Simulation summary

## non-crystalline InGaZnO4, Ga atom (neighbours O at 1.79, 1.85 and 1.89 Å; H at 1.61 Å; nearest metal Ga at 2.99 Å; 1.61 Å from the defect) at an O vacancy holding one H (charge +1; as H on metal; the missing O was bonded to 1 In, 1 Ga and 2 Zn; nearest metals Ga at 1.9 Å, Zn at 2.3 Å, Zn at 2.4 Å, In at 2.5 Å and Zn at 3.2 Å)
r2SCAN results
remark: such values missed their lab check; a learned potential made the glass
⁷¹Ga quadrupole coupling C_Q (eQV_zz/h): -15.5 MHz
electric-field-gradient (EFG) asymmetry η: 0.77

## neutral Ba atom interacting with a neutral Os atom in vacuum, energies in the center-of-mass system, collision at zero impact parameter, lowest state found
scalar-relativistic CCSD(T) results
remark: not checked against measurements; less sure, as one determinant describes the pair poorly
r_min at 300 eV: 1.021 Å

## gas-phase reaction NbF5(py) → NbF5 + pyridine, py: pyridine
ωB97M(2)//PBE0-D3(BJ) results
remark: not checked against measurements
ΔH_diss(298 K) of the bond: 131.0 kJ mol⁻¹

## amorphous gallium zinc oxide with an atomic Ga:Zn ratio of 5:1, O atom (bonded to 2 Ga and 1 Zn; 3.32 Å from the defect) (the higher in coupling of 2 such) at an O vacancy holding one H (charge -1; as H on metal; the missing O was bonded to 3 Ga; nearest metals Ga at 1.3 Å, Ga at 2.0 Å, Ga at 2.4 Å, Ga at 3.0 Å and Ga at 3.5 Å)
HSE06 on r²SCAN geometries results
remark: such values missed their lab check; a learned potential made the glass; metals trap two of the electrons, and in HSE06 such forms are almost never as stable as charge +1
NQCC C_Q for ¹⁷O: 5.64 MHz

## clean Si(100)-p(2×2) with buckled dimers, surface Si atom (bonded to 3 Si, and to O of the adsorbate; 0.3 Å below the adsorbate-free surface's top heavy atom; one of 2 alike) beside reacted H2O2 (split into 2 × OH (on Si)), surface concentration Γ = 0.85 nm⁻²
r²SCAN ΔSCF on r²SCAN+rVV10 geometries results
remark: other products may be lower
EB(Si 2p3/2) (adsorbate-free surface E_vac = 0, calibrated to one experimental line): 104.93 eV
Si 2p3/2 core-level shift with respect to the substrate line: 0.69 eV
Si 2p3/2 initial-state shift vs. the substrate line: 0.30 eV
Si 2p3/2 core-level shift from the substrate line (final-state part only): 0.39 eV

## NiSi2, densely packed step exposing a triangular microfacet (step B) on the (111) facet, fluorite structure, unreconstructed, terrace ending in a whole Si-Ni-Si layer, one layer high, from the vicinal (331) surface with terraces 7.7 Å wide, third lowest-energy edge termination in PBEsol at midway chemical potentials, whose least coordinated atom is Si with 4 neighbours, with 1 more Si atom per period than the crystal and its terraces would have
RPBE on rescaled PBEsol geometries results
remark: such dipoles came out smaller than the few measured ones
step-induced dipole moment μ per edge repeat (μ > 0 lowers the work function): -0.264 D

## hydrogen-free a-SiOC containing 9 at.% carbon (Si42C10O64 cell), reaction Si-C + HF → Si-F + H-C of one molecule with one Si-C bond, attack at Si with 3 O and 1 C nearest neighbors, breaking a typical 1.89 Å bond to C, which has 4 Si neighbors and bond angles of 107°, 114° and 117° with that bond
PBE0-D3(BJ) on r²SCAN+rVV10 geometries results
remark: the glass is a bond-switching model
calculated supercell bandgap at the Γ point prior to insertion of the molecule: 7.16 eV
calculated HOMO–LUMO gap of the reactant-complex cell at Γ: 7.17 eV
calculated supercell bandgap at the Γ point in the transition state: 7.14 eV
calculated Eg(Γ) of the product cell: 7.26 eV

## bare GaAs (110) substrate, surface As atom (bonded to 3 Ga, and to Si of the adsorbate; 0.4 Å below the adsorbate-free surface's top heavy atom) beside reacted SiH2Cl2 (split into ClH2Si (on As) and Cl (on Ga)), surface concentration Γ = 0.74 nm⁻²
HSE06 ΔSCF on r²SCAN+rVV10 geometries results
remark: its lab check passed, but had no case like this; other products may be lower
As 3d5/2 core-level shift with respect to the substrate line: 0.54 eV

## AlH2(acac)(a) → AlH2(a) + acac(a) on copper(111), acac: acetylacetonate
RPBE//rev-vdW-DF2 results
remark: this method puts whole depositions too far uphill
ΔE of reaction with adsorbates at infinite separation: 2.23 eV

## cyclo[C(CC)CCHCCHCH]* → cyclo[C(CC)CCCCHCH]* + H* on Ru(10-11)
harmonic transition-state theory on RPBE//rev-vdW-DF2 results
base-10 logarithm of the forward reaction rate constant in s⁻¹ at 200 °C: 3.6
base-10 logarithm of the forward reaction rate constant in s⁻¹ at 300 °C: 5.3
base-10 logarithm of the forward reaction rate constant in s⁻¹ at 400 °C: 6.5
300 °C reverse rate constant per site at unit coverages, log10(k/s⁻¹): 6.9

## amorphous SiO2 with 4.1 OH per nm², reaction O-H* + APTES → O-Si(OEt)2(C3H8N)* + EtOH (APTES = (3-aminopropyl)triethoxysilane), 1.45 nm² cell
ωB97M-V//r²SCAN+rVV10 results
remark: r2SCAN+rVV10 missed its lab check on barriers; a lower path may exist; one patch of a glass that a learned potential made; the slab has a lower form
activation energy Ea referenced to the adsorbed state: 1.17 eV
transition-state level, with the zero of energy at the separated reactants: -0.60 eV

## exit-channel complex of the gas-phase RhCl(PF3)2 + Si2H6 → Rh(SiH3)(PF3)2 + SiH3Cl silylation, multiplicity = 1
ωB97X-D3(BJ) results
separation of the silicon and chlorine atoms between which the reaction forms a bond: 2.08 Å
Mayer bond order of the new Si–Cl bond made by the reaction: 1.08

## InGaZnO4 (space group R3m) with 6.25% Lu substitution on the Zn sublattice (7.7×10²⁰ cm⁻³), Ga/Zn layer-ordered crystal, periodic neutral dopants, pristine r2SCAN cell, no SOC
TASK on r²SCAN geometries results
remark: not checked against measurements
Fermi level position above the conduction band edge of the undoped host in the rigid-band approximation (RBA) at the same electron count: 0.918 eV
density of states at the Fermi energy for a rigid-band model of the pristine host with equal electron density: 1.5e+21 per eV per cm³

## In-Ga-Zn oxide (amorphous, 1:3:6 metal atomic ratio), O atom (neighbours Ga at 1.84 Å (which has 4 O), Zn at 1.93 Å (4 O), Zn at 1.97 Å (4 O), Zn at 2.39 Å (5 O)), pristine structure from quench run 1, 1 eV line broadening, absolute energy scale set by the measured peak of ZnO
LAK with a full core hole on r²SCAN geometries results
remark: such values missed their lab check; a learned potential made the glass
O K-edge absorption onset at a cross section of 0.25 Mb: 532.45 eV
O K-edge XAS intensity-weighted average energy (IWAE, 528–548 eV): 538.46 eV
energy position of peak 1 of 3 in the O K-edge X-ray absorption near-edge structure: 534.6 eV
energy position of oxygen K-edge XANES peak 2 of 3: 540.4 eV
oxygen K-edge NEXAFS peak position (3rd peak out of 3): 542.2 eV

## ordered Hf0.5Zr0.5O2 [Pc], pair made of a substitutional carbon impurity at the oxygen site and a substitutional silicon impurity at the hafnium site (CO–SiHf), polar orthorhombic phase, Hf and Zr in alternate (001) planes, charge -2, on the O site with 2 Hf at 2.13 to 2.25 Å and 2 Zr at 2.13 to 2.26 Å, atom: C with 1 Si at 1.82 Å, 2 Zr at 2.17 to 2.25 Å and 1 Hf at 2.29 Å, part of the defect
HSE06 ΔSCF on r²SCAN geometries results
remark: such values missed their lab check
C 1s XPS chemical shift vs. C on the O site (q = -2): 0.67 eV

## LiRhAl2 [Fm-3m]
RPBE results
cell parameter a: 6.0778 Å
measured: a = 5.977 Å (diffraction)

## gas-phase DEA reaction BOCl2 + e⁻ → BOCl + Cl⁻
B2GP-PLYP-D3(BJ)//ωB97X-D3(BJ) results
remark: not checked against measurements
thermodynamic energy threshold E_thr at 0 K: -2.57 eV

## amorphous TiO2 surface bearing 4.1 OH groups per nm², reaction O-H* + HfCp2Cl2 → O-Hf(C5H5)Cl2* + CpH (with further changes of bonds; HfCp2Cl2 = dichlorobis(cyclopentadienyl)hafnium), surface cell area 1.46 nm²
optB88-vdW//r²SCAN+rVV10 results
remark: not checked against measurements; one patch of a glass that a learned potential made
reaction energy before product desorption, relative to the separated reactants: -1.20 eV

## SiC [P63mc], recoiling C atom, 4H polytype, on one of the polytype's inequivalent sites, bonded to 4 Si, 192-atom cell at 0 K, kicked about 3° off the line of one of its bonds, towards that neighbour, 3° from pointing at a bonded neighbour, 68° from the c axis, on a line that passes 0.1 Å from the Si atom 1.9 Å ahead
r²SCAN molecular dynamics results
peak kinetic energy of the most energetic secondary recoil for a primary recoil of 11.9 eV: 5.7 eV
peak kinetic energy of the most energetic secondary recoil for a primary recoil of 14.3 eV: 7.2 eV
peak kinetic energy of the most energetic secondary recoil for a primary recoil of 17.2 eV: 9.0 eV
peak kinetic energy of the most energetic secondary recoil for a primary recoil of 20.6 eV: 11.2 eV
peak kinetic energy of the most energetic secondary recoil for a primary recoil of 24.8 eV: 14.0 eV
peak kinetic energy of the most energetic secondary recoil for a primary recoil of 29.7 eV: 17.4 eV

## monoclinic ZrO2, substitutional cobalt impurity at the zirconium site (CoZr), μ_tot(q = -1) = 4 μB, μ_tot(q = -2) = 3 μB
HSE06 results
remark: such values missed their lab check
FWHM at 0 K of the luminescence from electron capture by a centre of charge -1: 0.55 eV

## β-Si3N4(0001) with mixed OH/NH termination (6.0 and 6.0 groups per nm², respectively), reaction O-H* + RuCp2 → O-Ru(C5H5)* + CpH (RuCp2 = bis(cyclopentadienyl)ruthenium), 1.50 nm² supercell, gas pressure 10 Pa
transition-state theory on ωB97M-V//r²SCAN+rVV10 results
remark: not checked against measurements; the slab has a lower form
Arrhenius desorption energy E_des of the gaseous product, T = 250 °C: 1.34 eV
decadic logarithm of the rate constant for release of the gaseous product from the surface in s⁻¹ at 250 °C: 6.1

## shorted FeCAP made of (111)-oriented Pca21 Hf0.5Zr0.5O2 and Ru(0001) electrodes, 6 cation planes thick, ordered alloy, hcp Ru strained to fit the film, abrupt single-domain model, polarization counted from cubic fluorite, with 1/2 O added and 1/2 H added for each outermost cation at its top interface, polarized away from the top interface, at the interface that the polarization points away from
r²SCAN+rVV10 results
remark: not checked against measurements
z(outermost O) − z(outermost cations) in the film (z pointing outward): 2.23 Å

## amorphous In-Ga oxide (In:Ga = 1:1), O vacancy (charge +1; the missing O was bonded to 3 In and 1 Ga; nearest metals Ga at 2.1 Å, In at 2.1 Å, In at 2.3 Å, In at 2.5 Å and Ga at 3.3 Å)
r2SCAN results
remark: not checked against measurements; a learned potential made the glass; this form is never the stable one in HSE06
In, Ga and H hyperfine-induced ESR width (SD of the full spectrum about its centre): 234.5 mT
root-mean-square width of the entire electron spin resonance spectrum arising from indium, gallium and hydrogen hyperfine interactions (neglecting the nucleus that broadens it most): 46.1 mT
unpaired-spin participation ratio relative to the cell size (about 180 atoms): 0.058

## clean (100) surface of TiN, full inhibitor layer of bis(dimethylamino)dimethylsilane (bound by SiMe2(NMe2)2 → SiC4H12N* + C2H6N*), 1.78 nm² slab cell, inhibitor loading 1.1 molecules/nm²
optB88-vdW//r²SCAN+rVV10 results
remark: r2SCAN+rVV10 missed its lab check on layers' densities and losses
average reaction energy per molecule: -1.48 eV
ΔE for re-adding the most weakly bound molecule to the layer: -1.55 eV

## non-crystalline Ga2O3, O atom (bonded to 3 Ga; 3.53 Å from the defect) at an O vacancy (charge 0; the missing O was bonded to 2 Ga; nearest metals Ga at 1.3 Å, Ga at 1.6 Å, Ga at 3.0 Å, Ga at 3.5 Å and Ga at 3.7 Å)
HSE06 on r²SCAN geometries results
remark: such values missed their lab check; a learned potential made the glass; includes a lasting rearrangement of the glass
NQCC C_Q for ¹⁷O: 5.60 MHz

## gas-phase dissociative electron attachment e⁻ + Zn(Me-amd)2 → Zn(Me-amd)⁻ (rearranged) + Me-amd, Me-amd: N,N'-dimethylacetamidinato
ωB97M-V//ωB97X-D3(BJ) results
remark: not checked against measurements
thermodynamic energy threshold E_thr at 0 K: 2.34 eV

## bare Mo(110), bis(ethylcyclopentadienyl)ruthenium adsorbed on a full inhibitor layer of (dimethylamino)trimethylsilane (bound by SiMe3(NMe2) → SiC5H14N* + ½ H2; 2.0 per nm²), less one molecule per cell,, 1.54 nm² cell, gas at 10 Pa
transition-state theory on rev-vdW-DF2//r²SCAN+rVV10 results
remark: not checked against measurements; with estimated vibrations
log10 of the equilibrium site occupancy (fraction of sites) by the intact molecule at 250 °C, neglecting reactions: 0.0

## gaseous NiBr2, name: nickel dibromide
ωB97X-D3(BJ) results
net Hirshfeld charge on the Ni atom: 0.35 e
Hirshfeld charge on each Br atom: -0.17 e
Hirshfeld spin density on Ni: 1.63
Hirshfeld atomic spin population of each Br: 0.19

## aqueous-phase silicon–nitrogen bond hydrolysis assisted by NH3 in silicon nitride modeled as the Si(NH2)3-NH2 cluster, 1 M etchant, 3 more waters treated explicitly, associative channel, distinct from the lowest-lying path found
LC-ωPBE-D3(BJ)/SMD//B3LYP-D4 results
remark: this method missed its lab check; ωB97M-V's Si-N barriers are far below those from measured etch rates
free energy of activation ΔG_act (25 °C, max. rise from reactants or any prior minimum): 66.9 kJ mol⁻¹

## gas-phase ion-pair process e⁻ + ReO2(OH) → ReO2⁺ + OH⁻ + e⁻
PBE0-D3(BJ)//ωB97X-D3(BJ) results
remark: not checked against measurements; a ground state's spin is unsure
thermodynamic energy threshold E_thr at 0 K: 12.77 eV

## gaseous Zr(OH)2
ωB97M-V//PBE0-D3(BJ) results
remark: spin-contaminated; a ground state's spin is unsure
energy of the triplet relative to the singlet: 5.2 kJ mol⁻¹

## Al(NH2)2⁺ + F + 2e⁻ channel in electron ionization of gaseous AlF(NH2)2
r²SCAN-D4//ωB97X-D3(BJ) results
remark: not checked against measurements
thermodynamic energy threshold E_thr at 0 K: 13.50 eV